compound & space group & case & functional & remark & result & experimental value \\
\hline
CaLaAuZn & F-43m, No. 216 & - & PBEsol & - & bulk modulus B 59 GPa & - \\
Na2TlAsSe4 & No. 121 & - & PET-OMat-S (machine-learned potential) & without LO-TO splitting & highest phonon wavenumber at q = 0 (without LO–TO splitting) 274 cm-1 & - \\
LiCuSc$_2$Se$_4$ & I-42m, No. 121 & - & PBEsol & - & E$_{form}$ -1.2 eV atom⁻¹ & - \\
Bi$_2$O$_2$Se & I4/mmm, No. 139 & at a pressure of 10 GPa & r2SCAN & - & mean atomic volume 17 Å³/atom & Bi2O2Se (I4/mmm) at ambient pressure: volume = 18.49 Å³/atom (diffraction) \\
Co$_2$Al$_2$Ge & P-3m1, No. 164 & - & MACE-MPA-0 (machine-learned potential) & - & VRH shear modulus G 84.65 GPa; Hill Young's modulus E$_H$ 217.0 GPa; elastic stiffness c11 268.3 GPa; elastic stiffness c12 122.9 GPa; elastic stiffness c13 100.2 GPa; elastic stiffness c33 310.6 GPa & - \\
Al4BNSb4 & R3m & - & HSE06 & - & E$_{form}$ 0.1 eV atom⁻¹ & - \\
TiTaMo4 & Cmmm & - & EAM (force field) & - & VRH shear modulus G 98.81 GPa; Hill Young's modulus E$_H$ 258.0 GPa; ν$_H$ 0.306; v$_L$ (polycrystal) 5.804 km s⁻¹; transverse elastic wave velocity in the polycrystal 3.070 km s⁻¹; Debye temperature from elastic wave velocities 404.0 K & - \\
CuCdGaS3 & Cm & - & LDA & doubtful: it includes the strain energy of another functional's geometry & E$_{form}$ -0.7 eV atom⁻¹ & - \\